Simulation summary

formula; symmetry; system; method; remark; result; experiment
Mg4Pt2PdAu; R-3m; (10-10) surface, 3.9 Å film; r2SCAN meta-GGA; -; calculated band-gap energy 0.00 eV; -
triclinic Au8ZnAl2; P-1; -; DFT (PBEsol); without LO-TO splitting; highest phonon wavenumber at q = 0 (without LO–TO splitting) 306 cm^-1; -
Zr4AgZn; P4/mmm; (110) surface, 9.2 Å film; r²SCAN+SOC; -; surface energy σ 1.78 J m-2; -
NiAl2O4; I41/amd; -; BEEF-vdW; -; "electronic density of states near the Fermi level (within about 0.4 eV) 0.439 states/eV per atom; spin polarization P close to the Fermi level -99.99 %; highest spin magnetic moment among all atomic sites 1.570 μB"; -
(100)-oriented tetragonal LaAg2SnGe surface; I4mm; 6.6 Å thick film; DFT (PBEsol); -; surface energy σ 1.18 J m-2; -
Y2CuGa; -; (110)-oriented slab, ca. 7 Å thick, outermost gallium exchanged for gold; DFT-LDA; -; electronic density of states near the Fermi level (within about 0.2 eV) 0.842 states/eV per atom; -
(100)-oriented tetragonal Ba7GaBi2O2 surface; I4/mmm; 7.9 Å thick film; optPBE-vdW; doubtful: it includes the strain energy of another functional's geometry; surface energy σ 0.56 J m-2; -
Tl2Se5; -; (010)-oriented slab, ca. 12 Å thick, outermost selenium exchanged for sulfur; HSE06 hybrid DFT; -; calculated band-gap energy 0.80 eV; -
tetragonal IrSn4; P4/nbm; -; HSE06 hybrid DFT; -; calculated band-gap energy 0.00 eV; IrSn4 (I41/acd): band gap 0 eV (a metal, no gap)
C-type erbium disilicate; -; -; HSE06 hybrid DFT; -; calculated band-gap energy 6.29 eV; -
Mg3V2O8; R-3m; (0001) surface, 4.6 Å film; HSEsol; -; ionization potential (IP) 4.49 eV; -
Ca6Pd2Ge; P31m; neutral C interstitial, 27-atom cell, from the pure elements; HSE06 hybrid DFT; doubtful: it includes the strain energy of another functional's geometry; formation enthalpy 1.15 eV; -
(11-20)-oriented hexagonal V4N2PAs surface; P-6m2; 4.5 Å thick film; optB88-vdW; -; WF 4.69 eV; -
monoclinic TiAl2; C2/m; lead dopant on a titanium site, site fraction 1/18; r2SCAN meta-GGA; -; ΔE_sub 3.87 eV; -
hexagonal Pd2Sn; P-62m; lead dopant on a tin site (11-fold site), with 16.7% lead; HSE06 hybrid DFT; -; electronic density of states near the Fermi level (within about 0.4 eV) 0.230 states/eV per atom; -
(010)-oriented monoclinic Ga2V2O7 surface; C2/m; 8.5 Å thick film; r²SCAN+rVV10; -; highest spin magnetic moment among all atomic sites 0.830 μB; -
monoclinic Cu3Ga3Se2Te4; C2; nickel dopant on a copper site (site 1 of 3), site fraction 1/6; HSE06 hybrid DFT; -; "calculated largest energy gap near the Fermi level 1.141 eV; calculated E_LUMO − E_HOMO 1.141 eV; total spin magnetic moment of the cell 1 μB; highest spin magnetic moment among all atomic sites 0.946 μB"; -
orthorhombic Ba5TaN4F2; Amm2; neutral barium vacancy (4-fold site), simulation box of 36 atoms; HISS; -; electronic density of states near the Fermi level (within about 0.4 eV) 0.116 states/eV per atom; -
(10-10)-oriented wurtzite manganese selenide surface; -; 14.3 Å thick film; DFT (PBEsol); not the ground state; surface energy σ 0.42 J m-2; -
BeZnTeSe; Pmc21; -; PET-MAD-S 1.6+D3(BJ) (machine-learned potential); -; ΔHf -0.65 eV/atom; -
PbCdSn2S4; Pm; neutral Sn vacancy (3-fold site), 32-atom cell, from the pure elements; rVV10; -; formation enthalpy 1.47 eV; -
Sr2CuOsO6; I4/m; (100) surface, 10.7 Å film; r2SCAN meta-GGA; doubtful; total magnetic moment per atom 0.20 μB per atom; -
(110)-oriented tetragonal RuIr3 surface; P4/mmm; 3.8 Å thick film; DFT-LDA; -; WF 5.31 eV; -
hexagonal Zr6IrSn2; P-62m; lead dopant on a tin site, site fraction 1/6; r²SCAN+SOC; -; ΔE_sub 0.61 eV; -